Computed values

compound & symmetry & case & theory & remark & result & expt. \\
\hline
V$_{2}$Al & I4/mmm & neutral Va$_\text{V}$, supercell of 27 atoms & vdW-DF-cx & - & density of states within about 0.4 eV of the Fermi level 0.984 states/eV per atom & - \\
CaLa5 & P4/mmm & Zr substituting for Ca, 1 in 4 & r2SCAN & - & substitution energy 0.83 eV & - \\
CsTlTe & P3m1 & - & TASK & - & hole mass (harmonic mean over directions) 1.520 m_e & - \\
(11-20)-oriented RuNiCu$_{2}$ surface & R3m & d$_{slab}$ = 3.9 Å & HSE06 & doubtful: the cells may be in different spin or electronic states, so their differences needn't come from the stated change & work function 4.12 eV & - \\
Zr$_{2}$Pt$_{3}$PdSi$_{4}$ & P-4m2 & neutral Va$_\text{Pd}$, pure-element reservoirs, 40-atom supercell & HSE06 & doubtful: it includes the strain energy of another functional's geometry & formation energy 1.68 eV & - \\
HfCuAl$_{5}$ & P4/mmm & neutral B$_\text{i}$, pure-element reservoirs, 28-atom supercell & r2SCAN & - & formation energy 1.18 eV & - \\
(11-20)-oriented MgZn$_{2}$O$_{3}$ surface & P-3m1 & d$_{slab}$ = 9.0 Å & AM05 & - & calculated band gap 0.86 eV & MgZn2O3 (alloy, P63mc): band gap 3.99 eV (film, optical transmission) \\
ordered In$_{0.75}$Ga$_{0.25}$Sb & C2 & neutral Sb$_\text{i}$, pure-element reservoirs, 24-atom supercell & HSE06 & doubtful: it includes the strain energy of another functional's geometry & formation energy 1.08 eV & - \\